Computed values

LiCa4B3N6 in Im-3m by PBEsol -> cell volume per atom 12.5 Å³ per atom [measured: volume = 12.86 Å³/atom (diffraction)]
Sr2CN2F2 in P-3m1, [1-100] axis strained uniaxially by +1% by PBEsol -> minimum optical phonon frequency ω_min at the Γ point (imaginary modes negative) 70.15 cm-1